Computed values

Q: What does PBEsol give for Sr2RuO2S2 [Imm2]?
A: The volume is 17.8 Å³ per atom.

Task: estimate the PBEsol result for O3PbZr [Cmcm] (+2.4% uniaxial strain along [100]).
Answer: energy relative to the unstrained cell 5.442 meV/atom and uniaxial stress, positive in tension 5.272 GPa

Q: What does r2SCAN+rVV10 give for CdO2Sn [P4mm] (at 2 GPa)?
A: The volume is 15.8 Å³ per atom.

Q: What does PBEsol give for Ag5Cl4F [I4/mmm] (+3% biaxial strain in the (100) plane, other dimensions held)?
A: The mean distance to the nearest neighbour is 2.553 Å, the shortest distance from F to its first shell of neighbours is 2.453 Å and the longest distance from F to its first shell of neighbours is 2.678 Å.

Q: What does PBEsol give for Ni3Te2 [P2_1/m] (+1% biaxial strain in the (001) plane)?
A: The volume is 16.8 Å³ per atom.
When unstrained Ni3Te2 (P21/m) is measured, the volume is 17.41 Å³/atom (diffraction).

Task: estimate the PET-MAD-S 1.6 (machine-learned potential) result for As2Ga3InN2 [Pm].
Answer: volume 17.5 Å³ per atom

Task: estimate the PET-OMat-S+D3(BJ) (machine-learned potential) result for O5Ta2 [Cmmm] (+2% biaxial strain in the (100) plane).
Answer: volume 14.4 Å³ per atom
Experimentally, unstrained O5Ta2 (Pmmm) has a volume of 12.73 Å³/atom (diffraction).

Q: What does PBE+U give for Fe10GdV2 [Immm]?
A: The largest spin moment on one atom is 7.040 μB.